Mo2Co2PtNi (space group No. 123); DFT-r2SCAN; lowest q = 0 optical phonon frequency ν_opt (minus sign if imaginary) 81.63 cm^-1
Sc2Al2GeO8 (space group No. 12); r²SCAN+D3(BJ) (remark: doubtful: it includes the strain energy of another functional's geometry); ΔH_f -3.09 eV atom⁻¹
Cs2ThI2Br4 (space group C2/m); DFT-HSE06 (remark: doubtful: it includes the strain energy of another functional's geometry); mixing enthalpy with respect to P-3m1 Cs2ThI6 and P-3m1 Cs2ThBr6 1.035 meV atom⁻¹
TaMoRu3Rh3 (space group No. 187); DFT-PBEsol; volume per atom 14.0 Å³ per atom
YScO4 (space group No. 8), at 3 GPa; PET-OMAD-S (machine-learned potential); volume per atom 11.3 Å³ per atom
Ca2Rh3Zn (space group No. 166); DFT-HSE06; K_0 111 GPa
Ba3Lu4O9 (space group No. 146); MACE-MPA-0 (machine-learned potential); volume per atom 16.4 Å³ per atom [experiment: volume = 16.24 Å³/atom (diffraction)]
Sr2LaTaO6 (space group No. 12); DFT-PBEsol; v_t (polycrystal) 2.699 km s⁻¹; Debye temperature (elastic) 366.5 K